CoPtNi2Ag4 in I4mm
functional: DFT-PBEsol
remark: without LO-TO splitting
maximum zone-center phonon frequency (no LO-TO splitting): 227 cm-1

pyrochlore lanthanum stannate, +2.25% shear strain between [001] and [110]
functional: DFT-PBEsol
strain energy E_s: 1.944 meV per atom
shear component of the stress tensor: 1.947 GPa

S in C2/c, at 3 GPa
functional: r2SCAN+D3(BJ)
computed minimum vertical band gap: 1.615 eV

lithium hexafluorostannate (Li2SnF6) in P321, +2% biaxial strain in the (10-10) plane, other dimensions held
functional: DFT (r2SCAN)
mean nearest-neighbor separation: 1.971 Å
smallest first-neighbour distance of tin: 1.972 Å
maximum distance from Sn to its first-shell neighbors: 1.982 Å

Ti3V2 in R-3m
functional: SOGGA11
enthalpy of formation: 0.08 eV/atom

Al5As4Sb in Imm2
functional: DFT (r2SCAN)
enthalpy of formation: -0.54 eV/atom

NbCo3Ge2 in P4/mmm
functional: SevenNet-0 (machine-learned potential)
shear modulus (VRH average): 8.55 GPa
Hill-averaged Young's modulus: 25.26 GPa
second-order elastic constant C11: 195.9 GPa
second-order elastic constant C12: 179.5 GPa
second-order elastic constant C13: 167.2 GPa
second-order elastic constant C33: 233.9 GPa

NpO2 in Fm-3m
functional: hybrid DFT (HSE06)
computed band gap E_g: 2.69 eV
expt.: NpO2 (Fm-3m): band gap 2.85 eV (film, 295 K, optical absorption)